First-principles data

When Co substituting for Ni in U2Ni2Sn (P4/mbm) (12.5% Co) is calculated with PBEsol, the unit-cell parameter a is 6.673 angstrom, the cell length c is 4.002 angstrom, the average distance from the dopant site to its 9 nearest neighbors is 2.708 angstrom and the relative change in mean atomic volume is -0.472 %.
When the lanthanum platinum silver germanide La2Pt3AgGe4 (P-4m2, no. 115) is calculated with r²SCAN, the unit-cell parameter a is 4.416 angstrom and the cell length c is 10.15 angstrom.
When a Fe dopant on a Sn site in D019 Ni3Sn (1 in every 6 substituted) is calculated with r²SCAN, the unit-cell parameter a is 5.203 angstrom, the cell length c is 4.188 angstrom, the average distance from the dopant site to its 12 nearest neighbors is 2.551 angstrom and the relative change in mean atomic volume is -2.068 %.
Experimentally, Ga2Se2Te (I41md) has a = 7.261, c = 10.72 Å (diffraction). We ran r²SCAN on Ga2Se2Te (I4_1md, no. 109) and found that its unit-cell parameter a is 7.340 angstrom and its cell length c is 10.82 angstrom.
We ran r²SCAN on a Ti dopant on a W site in intermetallic WPd3Cu2 (P4/mmm, no. 123) (1 in every 4 substituted) and found that its unit-cell parameter a is 2.786 angstrom, its cell length c is 10.71 angstrom, its average distance from the dopant site to its 12 nearest neighbors is 2.752 angstrom and its relative change in mean atomic volume is 0.120 %.
When intermetallic Ta5Mo2 (R-3m, no. 166) is calculated with r²SCAN, the unit-cell parameter a is 4.624 angstrom, the cell length c is 19.56 angstrom, the ρ_calc is 15.08 g/cm3, the mean distance to the closest neighbouring atom is 2.728 angstrom and the shortest interatomic distance d_min is 2.694 angstrom.
We ran PBEsol on a P dopant on an O site (5-fold site) in magnesium metavanadate (MgV2O6) (C2/m, no. 12) (1 in every 36 substituted) and found that its unit-cell parameter a is 9.888 angstrom, its b lattice parameter is 3.465 angstrom, its cell length c is 7.025 angstrom, its average distance from the dopant site to its 5 nearest neighbors is 2.421 angstrom and its relative change in mean atomic volume is 0.656 %.
We ran PBEsol on a slab cut parallel to the (100) plane of cesium vanadium sulfide CsVS3 (~10 Å thick, indexed on the ordered crystal's axes) and found that its unit-cell parameter a is 7.066 angstrom, its b lattice parameter is 7.769 angstrom, its mean distance to the closest neighbouring atom is 2.401 angstrom and its vertical distance between the top and bottom atoms is 8.881 angstrom.
When a Fe dopant on a Pd site in intermetallic TiPd2 (I4/mmm, no. 139) (1 in every 18 substituted) is calculated with r²SCAN, the unit-cell parameter a is 3.240 angstrom, the cell length c is 8.669 angstrom, the average distance from the dopant site to its 14 nearest neighbors is 2.870 angstrom and the relative change in mean atomic volume is -0.358 %.
We ran r²SCAN on ordered CdS0.5Se0.5 (I2_12_12_1, no. 24) and found that its unit-cell parameter a is 6.007 angstrom, its b lattice parameter is 6.008 angstrom and its cell length c is 23.99 angstrom.
When Zr substituting for Nb in Nb4FeP (P4/mcc) (1 in 16) is calculated with r²SCAN, the unit-cell parameter a is 6.095 angstrom, the cell length c is 5.131 angstrom, the average distance from the dopant site to its 15 nearest neighbors is 3.031 angstrom and the relative change in mean atomic volume is 1.010 %.
When a La dopant on a Zr site in zirconium orthogermanate (ZrGeO4) (I4_1/a, no. 88) (1 in every 4 substituted) is calculated with r²SCAN, the unit-cell parameter a is 4.938 angstrom, the cell length c is 10.95 angstrom, the average distance from the dopant site to its 8 nearest neighbors is 2.433 angstrom and the relative change in mean atomic volume is 6.163 %.
We ran HSE06 on ordered InP0.75As0.25 (P3m1, no. 156) and found that its unit-cell parameter a is 4.202 angstrom, its cell length c is 13.79 angstrom, its ρ_calc is 4.938 g/cm3, its mean distance to the closest neighbouring atom is 2.569 angstrom and its shortest interatomic distance d_min is 2.560 angstrom.
We ran r²SCAN on a Ti dopant on a Sc site (site 3 of 5) in scandium indium gallium nitride Sc5InGaN7 (R3m, no. 160) (6.67% Ti-doped) and found that its unit-cell parameter a is 3.172 angstrom, its cell length c is 54.13 angstrom, its average distance from the dopant site to its 6 nearest neighbors is 2.165 angstrom and its relative change in mean atomic volume is -1.043 %.
When an Ag dopant on a Mg site in intermetallic CaMg2Ir (Cmcm, no. 63) (1 in every 16 substituted) is calculated with r²SCAN, the unit-cell parameter a is 4.248 angstrom, the b lattice parameter is 10.27 angstrom, the cell length c is 8.020 angstrom, the average distance from the dopant site to its 12 nearest neighbors is 3.111 angstrom and the relative change in mean atomic volume is -0.786 %.
When AlBN2 (P3m1, no. 156) is calculated with PBEsol, the unit-cell parameter a is 2.851 angstrom, the cell length c is 4.665 angstrom, the ρ_calc is 3.327 g/cm3, the mean distance to the closest neighbouring atom is 1.641 angstrom and the average distance d_avg from Al to the 4 nearest atoms is 1.823 angstrom.